| Formula | Space group | Case | Theory | Remark | Result | observed |
|---|---|---|---|---|---|---|
| Ta₇Ge | Pm3̄ | in the V₇Ge lattice | r2SCAN meta-GGA | - | theoretical energy band gap 0.0 eV | - |
| RbLiH₂Br₂Cl₂ | C2 | [010] axis strained uniaxially by -1.2% | SevenNet-0 (machine-learned potential) | - | V/N 27 Å³ per atom | - |
| IrCu4Ag | P3m1 | +2% uniaxial strain along [11-20] | AM05 | doubtful: the average over energy may be far from the value at the Fermi level itself, and can even change the other way | near-Fermi-level density of states (DOS, window half-width ≈ 0.2 eV) 0.539 states/eV per atom | - |
| CaPS₃ | R3̄ | - | HSE06+BSE | - | lowest direct exciton binding energy 0.591 eV; n(589 nm) with excitonic effects 2.394 | - |
| Nb₆AgHg₃ | Amm2 | - | HSE06 hybrid DFT | - | near-Fermi-level density of states (DOS, window half-width ≈ 0.2 eV) 0.377 states/eV per atom | - |
| C₂H₇N₃O₂ | P1̄ | under an applied pressure of 4 GPa | HSE06+D3(BJ) | without LO-TO splitting | maximum zone-center phonon frequency (no LO-TO splitting) 3349 1/cm | - |
| Mg₂CdHgSeTe₃ | Pm | - | EV93 | - | theoretical energy band gap 1.5 eV | - |
| PdFeCl₄ | I4̄ | AFM ↑↑↓↓ | r2SCAN meta-GGA | - | maximum spin magnetic moment on a single atom 3.514 Bohr magnetons; total energy with respect to the ferromagnetically initialised state 36.41 meV per Fe atom | - |
| Bi₂YS₄Cl | C2/m | under an applied pressure of 1.5 GPa | M06-HF | - | theoretical min. direct gap 7.272 eV | - |
| HfFe4Ag | F-43m | - | PET-OMat-S (machine-learned potential) | - | softest optical mode frequency at q = 0 (negative if unstable) 138.9 1/cm | - |
| C₂₄H₅₆BiI₉N₄ | P1̄ | [010] axis strained uniaxially by +3% | r2SCAN meta-GGA | doubtful: the cell isn't fully relaxed | m_e* 6.17 m0 | - |
| NiPdSn₈ | C222 | - | DFT (PBEsol) | - | near-Fermi-level density of states (DOS, window half-width ≈ 0.2 eV) 0.348 states/eV per atom | - |
| TiNiGe | P6̄m2 | - | PET-OMat-S (machine-learned potential) | - | bulk modulus K 143 GPa | - |
| Ba3AlO4F | I4/mcm | - | HSE06 hybrid DFT | - | E_f -3.1 eV per atom | - |
| BaCo₂Ge | P6₃/mmc | under an applied pressure of 1.5 GPa | DFT (PBEsol) | - | (V − V_0)/V_0 -3.594 % | - |
| Li2Pt2Ga | Immm | - | r2SCAN meta-GGA | - | crystal density 10.03 g/cm3; average nearest-neighbor distance 2.538 angstrom; a 3.902 angstrom; lattice parameter b 5.545 angstrom; length of lattice vector c 7.249 angstrom; Li-site bond length averaged over the 15 nearest neighbours 3.009 angstrom | - |
| Ni₈Zn | I4/mmm | - | MACE-MPA-0 (machine-learned potential) | - | bulk modulus K 190 GPa | - |
| Y₄Co₃Zn | Pmm2 | +1% equibiaxial strain in (010), other strain components zero | PBEsol+DMFT | - | maximum long-time d-shell magnetic moment in the paramagnetic phase 0.362 Bohr magnetons; largest unscreened (instantaneous) d-shell local moment 1.471 Bohr magnetons; ratio of the quasiparticle effective mass to the band mass 1.358 | - |
| C6H4BBrO2 | C2/c | -2.25% biaxial strain in the (001) plane, other dimensions held | r2SCAN meta-GGA | - | m_e* 1.56 m0 | - |
| Li₂UO₃ | C2/m | - | r2SCAN meta-GGA | doubtful: it includes the strain energy of another functional's geometry | E_f -2.8 eV per atom | - |
| NbPt₃ | Pm3̄m | - | HSE06 hybrid DFT | - | theoretical energy band gap 0.0 eV | - |
| LaZnSi₂ | P2₁/m | [100] axis strained uniaxially by +1.5% | AM05 | - | theoretical energy band gap 0.0 eV | - |
| Y₆ScInN₈ | P2/m | - | r2SCAN meta-GGA | - | V/N 14 Å³ per atom | - |
| Pb₂S₃ | C2/c | - | M06-SX | - | theoretical min. direct gap 1.757 eV | - |
| B₃Al₃As₂Sb₄ | P3m1 | - | DFT (PBEsol) | - | bulk modulus K 68 GPa | - |
| Pb₄Sn₃S₇ | Imm2 | -4.5% [100] uniaxial strain, lateral dimensions fixed | DFT (PBEsol) | - | theoretical energy band gap 0.0 eV | - |
| Pb4Hg2SeTe5 | Cm | - | r2SCAN meta-GGA | - | V/N 38 Å³ per atom | - |
| LaCd₂SiN | Cmcm | - | r2SCAN meta-GGA | - | crystal density 6.766 g/cm3; average nearest-neighbor distance 2.422 angstrom; a 3.934 angstrom; lattice parameter b 13.38 angstrom; length of lattice vector c 7.568 angstrom; average distance from the Cd site to its first coordination shell 2.244 angstrom | - |
| TlNa₂Bi | Pmmn | - | HSE12s | doubtful | theoretical energy band gap 0.5 eV | - |
| Bi | Pnma | under an applied pressure of 2 GPa | PET-OMAD-S (machine-learned potential) | - | V/N 31 Å³ per atom | Bi (R-3m) at ambient pressure: volume = 34.99 Å³/atom (4 K, diffraction) |
| Ni₃SbI₃ | Pm | - | optB88-vdW | - | V/N 26 Å³ per atom | - |
| MgGaSiN₃ | Cc | +2% equibiaxial strain in (001), other strain components zero | r2SCAN meta-GGA | - | hole eff. mass (directional harmonic avg.) 1.305 m0; elastic strain energy 12.07 meV atom⁻¹; half-trace of the in-plane stress tensor (compression negative) 8.844 GPa | - |